DFT results

D019 Ti3In [P63/mmc], +1% uniaxial strain along [1-100]; DFT (LDA); density of states within about 0.2 eV of the Fermi level: 1.061 states/eV per atom
Y2FeO4 [I4/mmm]; DFT-r2SCAN; density of states within about 0.2 eV of the Fermi level: 0.240 states/eV per atom; spin polarisation near the Fermi level: -53.04 %; largest spin moment on one atom: 3.087 μB
MnGa4 [Im-3m], +4.5% shear strain between [110] and [001]; r²SCAN+rVV10 (remark: not the ground state); density of states within about 0.2 eV of the Fermi level: 0.281 states/eV per atom; spin polarisation near the Fermi level: 67.09 %; largest spin moment on one atom: 1.114 μB; energy relative to the unstrained cell: 7.923 meV/atom; shear stress: 3.374 GPa; vs experiment: unstrained MnGa4 (cubic PtHg4 type, Im-3m): ordered moment 0.8 μB (for Mn, 1.5 K, neutron powder diffraction)
Mo3Co4Sn2 [P-3m1], +3.38% shear strain between [1-100] and [0001]; DFT-r2SCAN; density of states within about 0.2 eV of the Fermi level: 0.569 states/eV per atom; spin polarisation near the Fermi level: 26.55 %; largest spin moment on one atom: 1.672 μB; energy relative to the unstrained cell: 3.670 meV/atom; shear stress: 2.435 GPa
MnPdNiGa [I-4m2], +2% (001) biaxial strain; DFT-PBEsol; density of states within about 0.2 eV of the Fermi level: 0.449 states/eV per atom; mean Fermi velocity: 4.505 10⁵ m/s; spin polarisation near the Fermi level: -5.03 %; largest spin moment on one atom: 3.484 μB; magnetocrystalline anisotropy (positive for an easy axis): -0.113 meV/atom; magnetocrystalline anisotropy per volume (positive for an easy axis): -1.385 MJ/m³
NbMo3Co3 [P-6m2], uniaxially strained by -2.25% along [11-20]; DFT-r2SCAN; density of states within about 0.2 eV of the Fermi level: 0.892 states/eV per atom; energy relative to the unstrained cell: 7.782 meV/atom; uniaxial stress, positive in tension: -8.733 GPa
ZrNb2C2 [Immm]; SCAN+rVV10; density of states within about 0.2 eV of the Fermi level: 0.297 states/eV per atom
La2PtAs2 [P63/mmc], +3% biaxial strain in the (0001) plane; DFT (LDA); density of states within about 0.2 eV of the Fermi level: 0.114 states/eV per atom
YZr2Co4Zn [R-3m]; DFT-PBEsol; density of states within about 0.2 eV of the Fermi level: 0.670 states/eV per atom; spin polarisation near the Fermi level: 29.81 %; largest spin moment on one atom: 0.441 μB
Lu3SiN [Cmcm]; BLYP; density of states within about 0.2 eV of the Fermi level: 0.772 states/eV per atom
Ti6Al2P [P-62m]; MGGAC; density of states within about 0.2 eV of the Fermi level: 0.628 states/eV per atom
La2Au3Al4Ge [P-4m2], uniaxially strained by -1% along [100]; DFT-r2SCAN; density of states within about 0.2 eV of the Fermi level: 0.359 states/eV per atom; energy relative to the unstrained cell: 0.583 meV/atom; uniaxial stress, positive in tension: -1.025 GPa
Ca2MnBiO6 [C2/m]; WC; density of states within about 0.2 eV of the Fermi level: 0.277 states/eV per atom; spin polarisation near the Fermi level: 25.80 %; largest spin moment on one atom: 2.638 μB
MnRu2Sb [Fm-3m]; optB86b-vdW+SOC; density of states within about 0.2 eV of the Fermi level: 0.651 states/eV per atom; largest spin moment on one atom: 3.409 μB; largest orbital moment on one atom, in size: 0.036 μB; vs experiment: ordered moment 4.4 μB (for Mn, neutron diffraction)
SnPAs2 [R3m]; BEEF-vdW; density of states within about 0.2 eV of the Fermi level: 0.355 states/eV per atom; mean Fermi velocity: 5.883 10⁵ m/s
1T-NbS2 [P-3m1], -1.5% uniaxial strain along [0001]; GFN1-xTB (tight binding) (remark: doubtful: it relaxed to a cell whose proportions differ from the given one's by over 8%); density of states within about 0.2 eV of the Fermi level: 1.143 states/eV per atom; mean Fermi velocity: 1.987 10⁵ m/s; energy relative to the unstrained cell: 2.289 meV/atom; uniaxial stress, positive in tension: -2.671 GPa